antifluorite Rb₂S by MS2 -> cell parameter a 7.713 angstrom [observed: a = 7.66 Å (CaF2 type)]
cubic NaClO₃ by BEEF-vdW, with its ensemble's spread -> heat of formation -0.67 eV atom⁻¹ [observed: formation enthalpy -86.7 kcal/mol]
rock-salt MgS (space group Fm-3m) by DFT-PBE (remark: of the electrons alone, at long wavelengths) -> refractive index 2.33, birefringence Δn 0.000 [observed: refractive index 2.268 (at 589 nm, 298 K)]
rutile FeF₂ (space group P4₂/mnm, tetragonal) by PBE0 -> elastic stiffness constant C33 170 GPa, elastic stiffness constant C44 35.0 GPa, elastic stiffness constant C66 79.0 GPa [observed: C33 173.2 GPa (298 K)]
Mn₃Sn intermetallic (space group P6₃/mmc, hexagonal) by DFT-PBEsol -> P-wave velocity 5.36 km/s, shear-wave speed 2.72 km/s, Debye characteristic temperature 376 K
YB₆ (yttrium boride) (space group Pm3̄m, cubic) by DFT-r2SCAN -> shear modulus of a randomly oriented polycrystal 86.3 GPa, polycrystalline Young's modulus E 223 GPa, ν_iso 0.293, elastic stiffness constant C11 482 GPa, elastic stiffness constant C12 28.6 GPa, elastic stiffness constant C13 28.6 GPa [observed: Young's modulus 383 GPa]
RbTbSe₂ (rubidium terbium selenide) (space group R3̄m, rhombohedral) by rVV10 -> cell volume per atom 31.3 Å3/atom [observed: volume 30.37 Å³/atom (153 K, diffraction)]
chalcopyrite CdSnP2 (space group I-42d) by DFT-r2SCAN -> heat of formation -0.18 eV atom⁻¹ [observed: formation enthalpy -89.8 kJ/mol, or -0.233 eV/atom]
CsSmCdSe₃ (cesium samarium cadmium selenide) (space group Cmcm, orthorhombic) by rVV10 -> cell parameter a 4.368 angstrom, length of lattice vector b 15.810 angstrom, unit-cell edge length c 11.362 angstrom [observed: a = 4.3, b = 15.779, c = 11.201 Å (153 K, diffraction, on the paper's own axes)]
MnPSe3 (space group R-3) by revTPSS (remark: it relaxed far from the starting structure) -> m_spin(Mn) 4.26 Bohr magnetons [observed: ordered moment 4.666 μB (layered rhombohedral, powder, for Mn, 15 K, neutron magnetic PDF)]
h-HoMnO₃ by DFT (LDA) (remark: 4f levels left out) -> calculated VBM–CBM gap 0.52 eV [observed: optical gap 1.35 eV (powder, absorption edge)]
hexagonal Ce₂O₃ by r2SCAN+U -> cell volume per atom 15.9 Å3/atom [observed: Ce2O3 (P321): volume 15.80 Å³/atom (diffraction)]
chalcopyrite AgGaS2 (space group I-42d) by BLYP -> highest zone-center phonon frequency with LO-TO splitting 340 1/cm
red bronze KMo3O9 (space group C2/m) by LAK -> m_spin(Mo) 0.00 Bohr magnetons
InPS4 (space group I-4), on the r2SCAN structure by DD-r2SCANH with spin-orbit coupling -> calculated VBM–CBM gap 4.12 eV [observed: band gap 3.44 eV]
CeOs4P12 (space group Im-3) by rVV10 -> heat of formation -0.57 eV atom⁻¹
BaEu2ZnO5 (space group Pnma) by r2SCAN+D3 -> cell parameter a 12.483 angstrom, length of lattice vector b 5.760 angstrom, unit-cell edge length c 7.168 angstrom [observed: a = 7.179, b = 12.536, c = 5.791 Å (orthorhombic green phase (BaY2CuO5 type), (Pbnm setting, x-ray powder Rietveld refinement, on the paper's own axes)]
Mn₂ZnAs₂ (manganese zinc arsenide) (space group P3̄m1, trigonal) by rev-vdW-DF2 -> cell parameter a 3.909 angstrom, unit-cell edge length c 6.641 angstrom [observed: a = 4.099, c = 6.572 Å (diffraction)]
SmPO4 (space group P21/c) by revPBE (remark: of the electrons alone, at long wavelengths) -> refractive index 1.86, birefringence Δn 0.0865
Cs₂In₂(Te₄O₁₀)(TeO₃)₂ (space group P1̄, triclinic) by revPBE -> heat of formation -1.14 eV atom⁻¹
scheelite-type BaWO₄ (space group I4₁/a, tetragonal) by BEEF-vdW, under hydrostatic pressure -> compression modulus 51 GPa [observed: bulk modulus 52 GPa (scheelite, 300 K, powder x-ray diffraction under pressure)]
EuIr₂Si₂ (europium iridium silicide) (space group I4/mmm, tetragonal) by HSE06+D3 -> cell volume per atom 16.4 Å3/atom [observed: volume 16.78 Å³/atom (diffraction)]
Ba9SrTi10O30 (space group P4) by DFT (LDA) -> cell parameter a 8.764 angstrom, unit-cell edge length c 7.923 angstrom
La₃CuGeSe₇ (space group P6₃, hexagonal) by RPBE -> heat of formation -1.35 eV atom⁻¹
calciotantite (CaTa₄O₁₁) by DFT-PBE -> electronic part of the relative permittivity (ε_el) 5.15
ilmenite-type NiTiO₃ by PBE+U -> cell volume per atom 10.5 Å3/atom [observed: volume 10.08 Å³/atom (diffraction)]
antifluorite Na₂O by HSE06+D3 -> cell parameter a 5.376 angstrom [observed: a = 5.56 Å (fcc, 298 K)]
C15 YRh₂ by optB86b-vdW -> cell parameter a 7.488 angstrom [observed: a = 7.459 Å (C15 Cu2Mg type)]
alpha-LiIO₃ by HSEsol -> cell parameter a 5.401 angstrom, unit-cell edge length c 5.044 angstrom [observed: a = 5.481 Å]
Be (space group P6₃/mmc, hexagonal) by DFT (LDA) (remark: the same as without the splitting, since it has no polar mode) -> highest zone-center phonon frequency with LO-TO splitting 715 1/cm
antifluorite Mg₂Ge (space group Fm3̄m, cubic) by DFT-HSE06 -> calculated VBM–CBM gap 0.52 eV [observed: band gap 0.54 eV (antifluorite, 298 K, indirect)]
wurtzite-derived ZnSiN₂ by DFT-PBE -> length of lattice vector b 6.305 angstrom, unit-cell edge length c 5.069 angstrom [observed: a = 5.246, b = 6.28, c = 5.022 Å (powder XRD, on the paper's own axes)]